At the hybrid DFT (HSE06) level, rhombohedral CaBi2TiO6 [#146] (at a pressure of 8 GPa) shows a lattice parameter a of 5.706 Å, a c-axis lattice parameter of 13.86 Å, a ρ_calc of 7.670 g/cm3, an average nearest-neighbor distance of 2.042 Å, a minimum first-shell distance around O of 1.881 Å and a longest O bond length in the first coordination shell of 2.329 Å.

Experimentally, Zn3P2 (P42/nmc) has a = 8.097, c = 11.45 Å (tetragonal) and a density of 4.55 g/cm³ (tetragonal D5_9 type). According to hybrid DFT (HSE06), tetragonal zinc phosphide has a lattice parameter a of 8.088 Å, a c-axis lattice parameter of 11.40 Å, a ρ_calc of 4.596 g/cm3, an average nearest-neighbor distance of 2.363 Å, a minimum first-shell distance around P of 2.332 Å and a longest P bond length in the first coordination shell of 2.599 Å.

Experiment gives NaHg (Cmcm) a = 7.19, b = 10.79, c = 5.21 Å (diffraction, on the paper's own axes). At the DFT (PBEsol) level, orthorhombic NaHg [#63] shows a lattice parameter a of 7.154 Å, a unit-cell parameter b of 10.72 Å, a c-axis lattice parameter of 5.142 Å, a ρ_calc of 7.532 g/cm3, an average nearest-neighbor distance of 3.058 Å and a minimum first-shell distance around Na of 3.093 Å.

At the DFT (PBEsol) level, orthorhombic scandium tantalate [#65] (uniaxially strained by +2% along [010]) shows a lattice parameter a of 6.663 Å, a unit-cell parameter b of 6.989 Å, a c-axis lattice parameter of 3.096 Å, a ρ_calc of 6.677 g/cm3, an average nearest-neighbor distance of 1.999 Å and a minimum first-shell distance around Sc of 2.067 Å.